Within DFT-PBEsol, MnNbO4 in Cmmm (remark: not the ground state) is found to have a B0 of 143 GPa. Ge2Ga2Te5 in #164 was studied in DFT (LDA), where its N(E) within ~0.2 eV of EF equals 0.366 states/eV per atom. Within DFT (LDA), InGaAlN3 in P3m1 (remark: doubtful: it includes the strain energy of another functional's geometry) is found to have a ΔHf of -0.98 eV atom⁻¹. Within SevenNet-0 (machine-learned potential), MoHfCN in #119 is found to have a lowest optical-branch frequency at the BZ center (negative for an imaginary mode) of 69.49 cm⁻¹. Rh in #194 was studied in vdW-DF-cx (remark: without LO-TO splitting), where its highest Γ-point phonon frequency equals 247 cm⁻¹. Pb2MnHgO4 in P4/mmm (at 2.5 GPa) was studied in hybrid DFT (HSE06), where its calculated electronic band gap equals 1.00 eV. Within DFT-PBEsol, zinc-blende Sn0.5Ge0.5 (remark: doubtful: it includes the strain energy of another functional's geometry) is found to have a relative energy vs. the I-4m2 polymorph of -71.47 meV per atom. An ultrathin sheet of ordered Sn0.5Ge0.5Bi2Se4 (in-plane εxx = εyy = +0.5%) was studied in DFT-PBE, where its E_strain equals 0.299 meV per atom and its average in-plane stress (tensile positive) equals 0.522 N/m. Within PET-OMat-S (machine-learned potential), TiPd6Ge3Si3 in P-6m2 is found to have a lowest optical-branch frequency at the BZ center (negative for an imaginary mode) of -109.2 cm⁻¹. ZrBr4 in #13 was studied in rev-vdW-DF2 (remark: doubtful), where its hole effective mass (harmonic mean over directions) equals 1.133 m0. Within DFT-PBEsol, Mn4SnN4 in P-43m (remark: doubtful) is found to have a density of 5.846 g/cm3, a mean nearest-neighbour distance of 1.943 Å, a lattice parameter along the a axis of 4.821 Å and a mean distance between the manganese site and the 4 closest atoms of 1.964 Å. CaAgGe in #189 was studied in DFT-PBEsol (remark: doubtful), where its N(E) within ~0.2 eV of EF equals 0.564 states/eV per atom. Within DFT-PBEsol, ordered Zr0.5Ti0.5S2 in #115 is found to have a mean atomic volume of 18.8 Å^3/atom. HfWO4 in #7 was studied in DFT-PBE, where its mean atomic volume equals 11.1 Å^3/atom. Within DFT (r2SCAN), W2CAl in #166 is found to have a density of 12.82 g/cm3, a mean nearest-neighbour distance of 2.309 Å, a lattice parameter along the a axis of 2.909 Å, a lattice parameter c of 21.55 Å and a mean distance between the aluminum site and the 12 closest atoms of 2.867 Å. Sr2ZrTiO6 in I4/m (at 2 GPa) was studied in rigid-ion Morse (force field), where its mean atomic volume equals 12.9 Å^3/atom. Ca6TiO8 in Fm-3m was studied in DFT-PBE (remark: doubtful: it includes the strain energy of another functional's geometry), where its ΔHf equals -2.97 eV atom⁻¹. Within DFT-PBE, ordered Sn0.25Ge0.25Si0.5O2 in #143 (biaxially strained by +2.4% in the (0001) plane) is found to have an effective mass of electrons of 0.66 m0. Within DFT-PBE, Ga2Al3P3As2 in R3m (-0.75% biaxial strain in the (0001) plane) is found to have a hole effective mass (harmonic mean over directions) of 0.236 m0, an E_strain of 1.378 meV per atom and an average of the two in-plane principal stresses (tension taken as positive) of -1.303 GPa. Within DFT-PBEsol, ordered Ga0.5Al0.5N in #156 (P3m1-ordered, unlike-pair fraction 17%) is found to have a mean atomic volume of 10.9 Å^3/atom. Within DFT-PBEsol, H4MnO2Br2 in #12 (uniaxial [010] strain of +3%) (remark: not the ground state) is found to have a maximum local spin moment of 4.437 μB, an E_strain of 0.713 meV per atom and a uniaxial normal stress (compression negative) of 0.636 GPa. Within DFT (r2SCAN), beta-Mn2V2O7 is found to have a lattice parameter along the a axis of 6.390 Å, a b lattice parameter of 8.720 Å, a lattice parameter c of 5.010 Å, a density of 3.937 g/cm3, a mean nearest-neighbour distance of 1.795 Å and a β (conventional cell) of 101.9 deg. As measured, it has a = 6.71, b = 8.726, c = 4.97 Å (on the paper's own axes) and a density of 3.79 g/cm³ (thortveitite type, pycnometry). Within HSE06@PBE, wurtzite GaN (+3% shear, axes [1-100] and [0001]) is found to have a calculated electronic band gap of 3.13 eV. Experiment gives unstrained GaN (wurtzite, P63mc) a band gap of 3.5 eV. Within SevenNet-l3i5 (machine-learned potential), LaYAl2O6 in P4/mmm (remark: without LO-TO splitting) is found to have a highest Γ-point phonon frequency of 746 cm⁻¹.